Computed values

Calculations on AlIn<sub>4</sub>P<sub>3</sub>As<sub>2</sub> (Imm2, orthorhombic) with PET-OMAD-S (machine-learned potential) yield a softest optical mode frequency at q = 0 (negative if unstable) of 46.24 cm⁻¹.

Calculations on ilmenite-type SnZnO<sub>3</sub> (R-3, rhombohedral) with HSE06 yield an average electron effective mass of 0.24 m_0.

With PBEsol, we obtain for Ir2CoNiSi2 (P3m1) an electronic DOS in a window of about ±0.4 eV centered on the Fermi energy of 0.553 states/eV per atom.

Calculations on Co<sub>2</sub>TaMg (Fm-3m, cubic) (with the lattice vectors of MgZrCo<sub>2</sub>) with r2SCAN yield a magnetic moment of 0.25 Bohr magnetons per atom.

With BEEF-vdW, we obtain for C<sub>22</sub>H<sub>14</sub>N<sub>2</sub> (P2<sub>1</sub>/c, monoclinic) (at p = 2 GPa) a volume of 9.0 Å3/atom. Measurements on C22H14N2 (P21/c) at ambient pressure find a volume of 9.59 Å³/atom (293 K, diffraction).

With HSE06, we obtain for Ru2CoPt4Cu (P4/mmm) a magnetic moment of 1.10 Bohr magnetons per atom.

Calculations on CuSrSeF (P4/nmm, tetragonal) (+1.5% (001) biaxial strain) with PBEsol yield an average electron effective mass of 0.24 m_0.

With PBEsol, we obtain for MgCd<sub>4</sub>Sr (P4/mmm, tetragonal) a crystal density of 6.511 g/cc, a mean distance to the closest neighbouring atom of 3.082 Å, a lattice parameter a of 3.647 Å, a c-axis length of 10.77 Å and a ⟨d⟩ from the Cd site to its 13 NNs of 3.284 Å.

With LDA, we obtain for InSc<sub>3</sub>N<sub>4</sub> (Pm-3m, cubic) a volume of 11.3 Å3/atom.

Calculations on Ti6CrCo5 (Cmmm) with PBEsol yield an electronic DOS in a window of about ±0.4 eV centered on the Fermi energy of 0.934 states/eV per atom, a spin polarization ratio near the Fermi energy of 12.90 %, an arithmetic mean of the Voigt and Reuss shear moduli of 64.75 GPa, an isotropic Young's modulus in the Voigt–Reuss–Hill (VRH) scheme of 173.8 GPa, a highest spin moment of any atom of 0.520 μB and a ν (Hill average) of 0.342.

Calculations on SnNiTi (F-43m, cubic) (with the lattice vectors of ZrNiSn) with r2SCAN yield an arithmetic mean of the Voigt and Reuss shear moduli of 57.99 GPa, an isotropic Young's modulus in the Voigt–Reuss–Hill (VRH) scheme of 141.1 GPa, a C<sub>11</sub> of 162.6 GPa, a C<sub>12</sub> of 43.20 GPa and a C<sub>44</sub> of 56.88 GPa. When unstrained SnNiTi (half-Heusler, F-43m) is measured, the shear modulus is 67.5 GPa (isotropic polycrystal, printed as c44, RUS) and the Young's modulus is 171.6 GPa (polycrystal, RUS).

With HSE06, we obtain for BaSrAl4Se4Te4 (C222) a formation energy per atom of -1.24 eV atom⁻¹.

With HSE06, we obtain for Ga<sub>2</sub>Ni<sub>2</sub>ScSr (P-3m1, trigonal) (with the lattice vectors of SrScPt<sub>2</sub>Ga<sub>2</sub>) a calculated E<sub>g</sub> of 0.00 eV.

With HSE06, we obtain for ZnSnGe<sub>2</sub>O<sub>6</sub> (R3, rhombohedral) (R3 chemical order, 29% hetero-pairs) a calculated E<sub>g</sub> of 0.94 eV.

With PBEsol, we obtain for GaLaSrO<sub>4</sub> (I4mm, tetragonal) a softest optical mode frequency at q = 0 (negative if unstable) of 91.48 cm⁻¹, a mean electronic dielectric constant ε<sub>∞</sub> of 4.610, a n<sub>∞</sub> (orientational average) of 2.147 and an optical birefringence (extraordinary minus ordinary) of 0.044. Measurements on GaLaSrO4 (tetragonal, I4/mmm) find an electronic permittivity of 4.54 (along a, infrared reflectance). Measurements on GaLaSrO4 (alloy, I4/mmm) find a refractive index of 2.053 (along c, ellipsometry at 488 nm).

Calculations on PbH3BCl5NSi (P21/m) with HSE06+D3(BJ) (remark: doubtful: it includes the strain energy of another functional's geometry) yield a formation energy per atom of -0.64 eV atom⁻¹.